DFT results

With r2SCAN, we obtain for AgScSnS3 (Pnma) a computed least direct gap of 1.56 eV and a computed band gap with spin-orbit coupling of 1.55 eV.
With HSE06, we obtain for Ca3SiH2 (Cmcm) a computed least direct gap of 0.81 eV and a computed band gap with spin-orbit coupling of 0.81 eV.
With HSE06, we obtain for Sr2InNbO6 (Fm-3m) a computed least direct gap of 5.25 eV and a computed band gap with spin-orbit coupling of 5.23 eV.
Calculations on monoclinic Ba2AcPaN4 (No. 10) with HSE06 yield a computed least direct gap of 0.68 eV, a computed band gap with spin-orbit coupling of 0.27 eV and a computed least direct gap with spin-orbit coupling of 0.45 eV.
With HSE06, we obtain for triclinic C11H12N2O2 (No. 2) a computed least direct gap of 4.48 eV and a computed band gap with spin-orbit coupling of 4.43 eV.
Calculations on PtGa8O8 (Fm-3m) with HSE06 yield a computed least direct gap of 2.89 eV, a computed band gap with spin-orbit coupling of 2.75 eV and a computed least direct gap with spin-orbit coupling of 2.75 eV.
With HSE06, we obtain for rhombohedral CdGaSbSe (No. 160) a computed least direct gap of 0.97 eV, a computed band gap with spin-orbit coupling of 0.74 eV and a computed least direct gap with spin-orbit coupling of 0.74 eV.
With HSE06, we obtain for monoclinic RbNaRu2O8 (No. 13) a computed least direct gap of 1.52 eV.
With HSE06, we obtain for trigonal TlMnAlF6 (No. 149) a computed least direct gap of 5.64 eV and a computed band gap with spin-orbit coupling of 5.25 eV.
With r²SCAN+U, we obtain for monoclinic Y2MnF8 (No. 12) a computed least direct gap of 6.01 eV.
Calculations on tetragonal Ba8P4OF2 (No. 139) with HSE06 yield a computed least direct gap of 1.27 eV and a computed band gap with spin-orbit coupling of 1.25 eV.
Calculations on Cu2ZnGeSe4 (I-4) with HSE06 yield a computed least direct gap of 1.05 eV, a computed band gap with spin-orbit coupling of 0.98 eV and a computed least direct gap with spin-orbit coupling of 0.98 eV. As measured, it has a band gap of 1.38 eV (powder, diffuse reflectance).
With r²SCAN+rVV10, we obtain for Sr2SnSe4 (P21/c) a computed least direct gap of 1.50 eV and a computed band gap with spin-orbit coupling of 1.49 eV.
Calculations on Ba3U4N9 (R-3m) with HSE06 yield a computed least direct gap of 0.99 eV.
Calculations on monoclinic CuAl2Cl8 (No. 14) with HSE06 yield a computed least direct gap of 2.93 eV.
Calculations on triclinic MnVF6 (No. 2) with HSE06 yield a computed least direct gap of 2.45 eV.
Calculations on CdTe (Pmmn) with r²SCAN+rVV10 yield a computed least direct gap of 1.33 eV and a computed band gap with spin-orbit coupling of 1.09 eV. Experiment gives CdTe (F-43m) a band gap of 1.56 eV (0 K). Experiment gives CdTe (zinc blende, F-43m) a band gap of 1.5 eV.
With HSE06, we obtain for NbSeCl3 (P2/c) a computed least direct gap of 1.94 eV and a computed band gap with spin-orbit coupling of 1.81 eV.
With HSE06, we obtain for triclinic C20H28CoN4O12 (No. 2) a computed least direct gap of 3.81 eV.
Calculations on cubic Ba2LuReO6 (No. 225) with HSE06 yield a computed least direct gap of 1.30 eV.
With HSE06, we obtain for Na3Y2RhO6 (C2/m) a computed least direct gap of 3.76 eV and a computed band gap with spin-orbit coupling of 3.70 eV.
With HSE06, we obtain for monoclinic C21H16O3 (No. 4) a computed least direct gap of 3.52 eV and a computed band gap with spin-orbit coupling of 3.52 eV.
With HSE06, we obtain for rhombohedral Mg4SnGe (No. 166) a computed least direct gap of 0.73 eV, a computed band gap with spin-orbit coupling of 0.12 eV and a computed least direct gap with spin-orbit coupling of 0.57 eV.
With HSE06, we obtain for cubic HfFeRhAl (No. 216) a computed least direct gap of 0.88 eV and a computed band gap with spin-orbit coupling of 0.65 eV.
With HSE06, we obtain for tetragonal WOCl3 (No. 136) a computed least direct gap of 0.95 eV.
Calculations on YPdTeO6 (P-31c) with HSE06 yield a computed least direct gap of 2.24 eV.
Calculations on monoclinic C11H12O2S2 (No. 4) with HSE06 yield a computed least direct gap of 3.71 eV and a computed band gap with spin-orbit coupling of 3.71 eV.
With HSE06, we obtain for BaBiO2I (Cmcm) a computed least direct gap of 4.22 eV, a computed band gap with spin-orbit coupling of 3.72 eV and a computed least direct gap with spin-orbit coupling of 3.83 eV.
Calculations on monoclinic SrNpN3 (No. 12) with HSE06 yield a computed least direct gap of 1.19 eV, a computed band gap with spin-orbit coupling of 0.70 eV and a computed least direct gap with spin-orbit coupling of 0.70 eV.
With HSE06, we obtain for monoclinic InWO4Cl (No. 12) a computed least direct gap of 5.61 eV, a computed band gap with spin-orbit coupling of 5.58 eV and a computed least direct gap with spin-orbit coupling of 5.59 eV.
Calculations on RbAm(CO3)2 (C2/c) with HSE06 yield a computed least direct gap of 3.34 eV.
With HSE06, we obtain for tetragonal Sc2TeO6 (No. 136) a computed least direct gap of 4.35 eV, a computed band gap with spin-orbit coupling of 4.35 eV and a computed least direct gap with spin-orbit coupling of 4.35 eV.